MgZnO2 in P-6m2 (+1.6% axial strain in the [1-100] direction) was studied in DFT-r2SCAN, where its energy relative to the unstrained cell equals 0.908 meV/atom and its uniaxial stress, positive in tension equals 1.673 GPa.

Within DFT-HSE06, beta-cristobalite silica in I-42d (+4.5% equibiaxial strain in (110)) is found to have a strain normal to the (110) plane of -0.783 %.

Within HISS, SrMn2As2 in P-3m1 (same cell size and shape as SrMn2P2) (remark: doubtful: it relaxed to a cell whose proportions differ from the given one's by over 8%) is found to have a largest spin moment on one atom of 4.596 μB. Experiment gives unstrained SrMn2As2 (trigonal CaAl2Si2-type, P-3m1) an ordered moment of 3.6 μB (for Mn, neutron diffraction).

LiAg2SbS4 in I-4 (+0.5% uniaxial strain along [110]) was studied in DFT-HSE06, where its calculated smallest direct gap equals 1.974 eV, its energy relative to the unstrained cell equals 0.074 meV/atom and its uniaxial stress, positive in tension equals 0.213 GPa.